{"formula": "orthorhombic Ti-Ga compound Ti₃Ga(100) surface", "sg": "Pmmn, #59", "case": "film thickness 9.2 Å", "xc": "optB88-vdW", "remark": "doubtful: it includes the strain energy of another functional's geometry", "surface formation energy [J m⁻²]": 2.0}
{"formula": "orthorhombic calcium yttrium silver telluride (CaYAgTe₃)", "sg": "Cmcm, #63", "xc": "r²SCAN", "cell volume per atom [Å^3/atom]": 30}
{"formula": "cubic Ni-Au compound NiAu₇", "sg": "Fm-3m, #225", "xc": "r²SCAN+SOC", "remark": "doubtful", "density of states N(E) averaged over approximately E_F ± 0.4 eV [states/eV per atom]": 0.475}
{"formula": "tetragonal Lu-Au-In compound Lu₂Au₂In", "sg": "P4/mbm, #127", "case": "Zn_Au center, 1 of 12 replaced", "xc": "r²SCAN+rVV10", "ΔE_sub [eV]": 1.0}
{"formula": "rhombohedral InSbSeTe₂", "sg": "R-3m, #166", "case": "2D slab, 2 layers thick", "xc": "HSEsol", "electron affinity [eV]": 4.2}
{"formula": "tetragonal magnesium cadmium telluride (Mg₂Cd₃Te₅)", "sg": "I-4m2, #119", "xc": "HLE17", "calculated band gap [eV]": 2.0, "experimental value": "Cd0.6Mg0.4Te (alloy, F-43m): band gap = 2.35 eV (film, 5 K)"}
{"formula": "SrCu2Al3", "sg": "Cmcm", "case": "neutral Cu-on-Al antisite (8-fold site), 24-atom cell, from the pure elements", "xc": "MACE-MPA-0 (machine-learned potential)", "E_form [eV]": 0.3}
{"formula": "trigonal tantalum tungsten molybdenum phosphide (Ta₃W₂Mo₂P₇)", "sg": "P3m1, #156", "case": "neutral Bᵢ center, simulation box of 42 atoms", "xc": "r²SCAN", "density of states N(E) averaged over approximately E_F ± 0.4 eV [states/eV per atom]": 0.369}
{"formula": "Cu2HgSiS4", "sg": "Pmn21", "case": "Ge substituting for Hg, 1 in 4", "xc": "r²SCAN", "ΔE_sub [eV]": 0.6}
{"formula": "orthorhombic Ba-Au-Ga compound Ba₅Au₂Ga", "sg": "Fmmm, #69", "case": "Ag_Au center, 1 of 8 replaced", "xc": "HSE12s", "density of states N(E) averaged over approximately E_F ± 0.4 eV [states/eV per atom]": 0.885}
{"formula": "triclinic tin tungsten molybdenum sulfide (Sn₂WMo₂S₁₀)", "sg": "P1, #1", "case": "In_Sn center, 1 of 4 replaced", "xc": "LDA", "remark": "doubtful: it includes the strain energy of another functional's geometry", "ΔE_sub [eV]": 0.2}
{"formula": "ε-HFeO2", "sg": "Pmn21", "case": "(100) surface, 8.3 Å film", "xc": "r²SCAN+rVV10", "E_vac − E_VBM [eV]": 5.9}